Mg₂Hf₃Ta₂O₁₃ [C2/m, No. 12]; GGA-PBE; density 7.08 g/cm³; energy above competing phases 61 meV/atom; cohesive energy 7.02 eV/atom
MnCo₂ [I4/mmm, No. 139]; GGA-PBE; formation energy 0.03 eV/atom
Eu₂InN [R-3m, No. 166]; r2SCAN meta-GGA; largest atomic moment 6.57 μB; magnetisation 1.72 T; size of the spin polarisation at Fermi level 80 %; lead of parallel spins over the best other order 8 meV per magnetic atom
K₃MoF₆ [P2₁/c, No. 14]; r2SCAN+U; volume 17.4 Å³/atom
Rb₂NaLuBr₆ [P2₁/c, No. 14]; HSE06 hybrid DFT; calculated band gap 5.85 eV
BiZrF₇ [Cmcm, No. 63]; HSE06 hybrid DFT; calculated least direct gap 6.58 eV
Te₂SO₇ [Pmn2₁, No. 31]; DD-r2SCANH with spin-orbit coupling; calculated band gap 5.91 eV
KLuTi₂O₆ [R3, No. 146]; r2SCAN+U; density 5.45 g/cm³; energy above competing phases 54 meV/atom
Ba₂CrOsO₆ [Fm-3m, No. 225]; GGA-PBE; calculated band gap 0.41 eV
TlI [R-3, No. 148]; r2SCAN+rVV10; volume 40.9 Å³/atom; vs expt.: TlI (Pm-3m): volume 36.99 Å³/atom (diffraction)
CsDyZnSe₃ [Cmcm, No. 63]; HSE06 hybrid DFT (remark: 4f levels left out); calculated least direct gap 3.07 eV
LiFeS₂ [P1, No. 1]; r2SCAN meta-GGA (remark: the magnetic order is undecided); largest atomic moment 3.54 μB; magnetisation 0.15 T; lead of parallel spins over the best other order -395 meV per magnetic atom
Ba2BeH6 [Fm-3m]; r2SCANh; calculated least direct gap 3.33 eV; density 4.21 g/cm³
PbTh₂O₄F₂ [P-3m1, No. 164]; r2SCAN meta-GGA; electronic permittivity by r2SCAN 4.08
InGa4BiSb4 [I-4]; HSE06 hybrid DFT; calculated least direct gap 0.30 eV
CsAu₄Sb₂ [I4/mmm, No. 139]; r2SCAN+rVV10; volume 31.2 Å³/atom
LuAsS [I4/mmm, No. 139]; r2SCAN meta-GGA; density 7.93 g/cm³; cohesive energy 5.03 eV/atom; states at Fermi level 0.082 per eV per atom
CsC [Pnma, No. 62]; r2SCAN+rVV10; volume 30.4 Å³/atom
Ti3Ni3BeSi2 [P-62m]; r2SCAN meta-GGA; volume 12.5 Å³/atom
CaBeO₂ [I-42d, No. 122]; r2SCAN meta-GGA; formation energy -2.91 eV/atom
LaThTaO₆ [Cc, No. 9]; the learned potential PET-MAD, at its own relaxed structure and not DFT's; volume, as a learned potential alone relaxes it 14.08 Å³ per atom; formation energy, as a learned potential alone relaxes it -3.729 eV per atom; energy above rivals, as a learned potential alone relaxes it 10 meV per atom
MnHAsO3 [P21]; r2SCAN+U; largest atomic moment 4.04 μB; magnetisation 0.00 T; lead of parallel spins over the best other order -20 meV per magnetic atom
Lu₂BiO₄I [Cmcm, No. 63]; GGA-PBE; calculated least direct gap 2.10 eV
WB₄ [P6₃/mmc, No. 194]; GGA-PBE; density 9.06 g/cm³; energy above competing phases 5 meV/atom; cohesive energy 6.92 eV/atom; states at Fermi level 0.10 per eV per atom
YMn₄Fe₄Ga₄ [I4/mmm, No. 139]; GGA-PBE; net magnetic moment 0.00 μB/atom
RbMg₃Co₂Tl₆ [P6/mmm, No. 191]; r2SCAN meta-GGA; formation energy 0.08 eV/atom
Ti3SnV2S4 [P-6m2], no spin; GGA-PBE; volume 15.3 Å³/atom
UB4 [P4/mbm]; r2SCAN meta-GGA; net magnetic moment 0.00 μB/atom
RbAuS [Pmma, No. 51]; r2SCAN meta-GGA; formation energy -0.85 eV/atom
covellite CuS [P6₃/mmc, No. 194]; r2SCAN meta-GGA; net magnetic moment 0.00 μB/atom
KVWCl₆ [R3, No. 146]; r2SCAN+U+rVV10; largest atomic moment 2.46 μB; magnetisation 0.00 T; lead of parallel spins over the best other order -20 meV per magnetic atom
NaLi₃MoO₅ [P-1, No. 2]; r2SCAN meta-GGA; formation energy -2.22 eV/atom